DFT results

[r2SCAN0] cubic perovskite AgNiF3 [Pm-3m]: maximum local spin moment = 1.811 Bohr magnetons
[r²SCAN] Fe2Pt3Pd2 [C2/m], spins up-up-down: maximum local spin moment = 3.456 Bohr magnetons, energy difference E − E(ferromagnetic start) = 199.5 meV per Fe atom
[r²SCAN] Ba4TiRu3O12 [R-3m]: maximum local spin moment = 1.138 Bohr magnetons
[HSE06] CaOsF6 [R-3m]: maximum local spin moment = 1.233 Bohr magnetons
[HSE06] Rb2CoF4 [I4/mmm], (110)-layered antiferromagnetic order: maximum local spin moment = 2.756 Bohr magnetons
[r²SCAN] nickel titanate (NiTiO3) [R-3]: maximum local spin moment = 1.651 Bohr magnetons, total energy with respect to the R32 configuration with 88% unlike-atom pairs = -27.44 meV/atom; vs measured: NiTiO3 (ilmenite, R-3): ordered moment = 2.25 μB (for Ni)
[GGA-PBEsol] MgCoSn2O6 [R3]: maximum local spin moment = 2.524 Bohr magnetons
[r²SCAN] SrFeBi2O6 [R3], +2% axial strain in the [0001] direction: maximum local spin moment = 4.041 Bohr magnetons, energy difference ΔE with respect to the unstrained lattice = 1.399 meV/atom, uniaxial stress σ (positive in tension) = 1.698 GPa
[LDA] beta-manganese monoboride, 90° spin-spiral state: maximum local spin moment = 1.130 Bohr magnetons
[LDA] HoSCl [Pmmn], 8 GPa: maximum local spin moment = 3.955 Bohr magnetons
[HSE12s] potassium hexachlororuthenate(IV) (K2RuCl6) [P-3m1]: maximum local spin moment = 1.697 Bohr magnetons
[GGA-PBEsol] NpNi2 [R-3m], +1% axial strain in the [0001] direction (remark: doubtful: the result may have an error that comes from the set-up or the analysis): maximum local spin moment = 2.982 Bohr magnetons
[GGA-PBEsol] Sr2LuFeO6 [Fm-3m], +2% biaxial strain in the (001) plane (remark: not the ground state): maximum local spin moment = 2.345 Bohr magnetons, energy difference ΔE with respect to the unstrained lattice = 9.366 meV/atom, average in-plane stress (σxx + σyy)/2 (tensile > 0) = 6.112 GPa
[HSE06] GdSbO4 [I41/a]: maximum local spin moment = 6.944 Bohr magnetons
[HSE06] Pb2CrWO6 [Fm-3m], +1.6% uniaxial strain along [110], other dimensions held: maximum local spin moment = 2.675 Bohr magnetons
[HSE06] Hf3MnPd12 [P4/mmm], +4.5% shear, axes [001] and [110] (remark: doubtful: the result may have an error that comes from the set-up or the analysis): maximum local spin moment = 4.556 Bohr magnetons
[TM] ZrCrSb [Pnma], -0.8% axial strain in the [010] direction: maximum local spin moment = 3.014 Bohr magnetons
[AK13] Ag2CoSnS4 [I-4], +1% biaxial strain in the (001) plane: maximum local spin moment = 2.423 Bohr magnetons
[DD-PBE0] KCdCrBr6 [P312], under biaxial strain of +0.5% in the (0001) plane: maximum local spin moment = 3.051 Bohr magnetons
[HSE06] OsTlBr6 [R-3m]: maximum local spin moment = 2.118 Bohr magnetons
[AM05] Ni2VTaO6 [R3]: maximum local spin moment = 1.488 Bohr magnetons
[GGA-PBEsol] Sc3FeO6 [Cmc21], spins ferromagnetic: maximum local spin moment = 3.763 Bohr magnetons
[r2SCAN+rVV10] MnGe2SeTe2 [I4/mmm] (remark: not the ground state): maximum local spin moment = 4.633 Bohr magnetons
[LDA] Heusler MnCo2Si, under biaxial strain of -1% in the (111) plane: maximum local spin moment = 2.829 Bohr magnetons, energy difference ΔE with respect to the unstrained lattice = 3.643 meV/atom, average in-plane stress (σxx + σyy)/2 (tensile > 0) = -5.576 GPa; vs measured: unstrained MnCo2Si (L21, Fm-3m): ordered moment = 3.6 μB (for Mn)
[HSE06] dicalcium ruthenate (Ca2RuO4) [Cmce]: maximum local spin moment = 1.522 Bohr magnetons; vs measured: Ca2RuO4 (Pbca): ordered moment = 1.3 μB (for Ru, by neutron diffraction, on a powder)
[HSE06+D3] CuAs2O6 [P-1]: maximum local spin moment = 0.723 Bohr magnetons
[rVV10+SOC] C32H22CuN8O4S4 [P1]: maximum local spin moment = 0.328 Bohr magnetons, largest absolute orbital contribution to an atom's magnetic moment = 0.014 Bohr magnetons
[r²SCAN] InCrFCl2 [P4/mmm], parallel magnetic moments: maximum local spin moment = 3.090 Bohr magnetons
[vdW-DF2] MgVO3 [Cmcm], under biaxial strain of +1.6% in the (100) plane: maximum local spin moment = 0.971 Bohr magnetons
[EV93] K2BaMnV2O8 [P-3m1], under biaxial strain of +2% in the (11-20) plane: maximum local spin moment = 4.439 Bohr magnetons
[r2SCAN+rVV10] C4H10Br2CuN10 [P-1], 2 GPa: maximum local spin moment = 0.587 Bohr magnetons
[r²SCAN] strontium copper tungstate (Sr2CuWO6) [C2/m]: maximum local spin moment = 0.694 Bohr magnetons; vs measured: Sr2CuWO6 (I4/m): ordered moment = 0.57 μB (for Cu, 3 K, high-flux neutron powder diffraction)